Calculations on trigonal Bi₄As₂Se₃ in #164 with HSE06+D3 yield a theoretical lowest direct bandgap of 0.748 eV. Calculations on scrutinyite (lead(IV) oxide) with mBJ (remark: doubtful: the gap is so narrow that the bands may be crossed or inverted) yield a theoretical lowest direct bandgap of 0.056 eV. With HISS, we obtain for orthorhombic C₄H₁₂Pb in #62 a theoretical lowest direct bandgap of 5.928 eV and a hole effective mass (harmonic mean over directions) of 4.402 m_0. With HSE06 hybrid DFT, we obtain for trigonal manganese(II) selenide in #164 a theoretical lowest direct bandgap of 2.764 eV, a maximum site-projected spin moment of 4.417 Bohr magnetons and a median of the optical transition energies of 6.345 eV. In experiments on MnSe (F-43m), the band gap is 3.4 eV (film). With HSE06 hybrid DFT, we obtain for hexagonal SnSSe in #186 (biaxially strained by +3% in the (0001) plane) a theoretical lowest direct bandgap of 1.416 eV. Calculations on corundum-type indium sulphide ([11-20], [1-100] shear strain component = +1.8%) with GGA-PBEsol yield a theoretical lowest direct bandgap of 0.650 eV. Experiment gives unstrained In2S3 (β, I41/amd) a smallest direct gap of 2.03 eV (300 K, optical). With DD-RSH-CAM, we obtain for triclinic C₂₀H₁₆Cl₄Cu₄P₄ in #2 a theoretical lowest direct bandgap of 3.526 eV. Calculations on monoclinic C₆H₉N₃S₂ in #4 with r2SCAN+D3(BJ) yield a theoretical lowest direct bandgap of 2.279 eV. Calculations on triclinic C₇H₁₀N₂O₂ in #2 (at 6 gigapascals) with HSE06+D3(BJ) yield a theoretical lowest direct bandgap of 5.558 eV. Calculations on rhombohedral germanium carbide in #160 with DFT-LDA yield a theoretical lowest direct bandgap of 3.200 eV. With DSH, we obtain for monoclinic C₇H₆Bi₂ in #4 a theoretical lowest direct bandgap of 2.467 eV. With GGA-PBEsol, we obtain for hexagonal CsAs₄N₃O₆ in #191 ([1-100], [11-20] shear strain component = +3.6%) a theoretical lowest direct bandgap of 3.216 eV.